First-principles data

compound & symmetry & system & method & result & experimental value \\
\hline
TiSiC₂ & P6₃mc & - & PBE & lowest ω_opt(Γ) (< 0 if imaginary) 81.77 cm-1 & - \\
alpha-GeSe & - & isolated sheet, thickness of 2 layers & rVV10 & electron affinity χ 3.7 eV & GeSe (Pnma): electron affinity 4.27 eV (ionisation energy less the band gap) \\
PdNiSi₂ (001) & P2₁/m & d_slab = 11.9 Å & PBE & surface formation energy 1.6 J m⁻² & - \\
TiMoTe4 & P-6m2 & - & rev-vdW-DF2 & cell parameter a 3.623 Å; unit-cell edge length c 13.77 Å & - \\
VAl₃O₆ & R3 & substitutional Cd on the vanadium site, 1 in every 4 substituted & revTPSS & net spin magnetization integrated over the cell 5 Bohr magnetons; highest spin moment of any atom 1.552 Bohr magnetons & - \\
1T-HfSe2 & P-3m1 & sheet, 2 layers & rev-vdW-DF2 & m_h* (harmonic average over directions) 0.181 m_e & - \\
LiSiNO & Pca21 & (100) surface, 5.2 Å film & HSE06@PBE & ionization potential (IP) 6.8 eV & - \\
LaNbGe3 & P63/mmc & - & SevenNet-0 (machine-learned potential) & atomic volume 21 Å³ per atom & - \\